Calculated properties

Calculations on D019 Fe3Ga (P63/mmc) (-1% biaxial strain in the (0001) plane) with DFT (PBEsol) yield a volume per atom of 11.4 Å³/atom. Experimentally, unstrained Fe3Ga (Pm-3m) has a volume of 12.45 Å³/atom (diffraction).
With DFT (PBEsol), we obtain for Ge₆S₂Se₃Te (P1, #1) an a of 6.778 Å, a lattice parameter b of 6.805 Å, a c of 6.841 Å, a ρ of 5.466 g/cm3, a mean nearest-neighbor separation of 2.574 Å and a distance from germanium to the closest atom in its first coordination shell of 2.479 Å.
Calculations on C₅H₅NTe₃ (P1̄, #2) (under 4.5 GPa) with rVV10 yield a volume per atom of 12.5 Å³/atom.
With r2SCAN+rVV10, we obtain for W2TiSe4Te2 (P3m1) a ρ of 7.847 g/cm3, a mean nearest-neighbor separation of 2.610 Å, an a of 3.398 Å, a c of 20.88 Å and an average of the 6 shortest interatomic distances from the Ti site of 2.729 Å.
Calculations on CuF₄Na₂ (P2₁/c, #14) (biaxially strained by -1.2% in the (010) plane) with HSE06 hybrid DFT yield a maximum spin magnetic moment on a single atom of 0.813 μB.
Calculations on CoMn₂N (P6̄m2, #187) with BLYP yield a net spin moment of 0.54 μB/atom.
With r2SCAN meta-GGA, we obtain for CaSr3Pd (I4mm) a volume per atom of 44.0 Å³/atom.
Calculations on BiCo₂O₈Sb (Immm, #71) with DFT (PBEsol) (remark: without LO-TO splitting) yield a top zone-centre optical mode of 700 cm-1.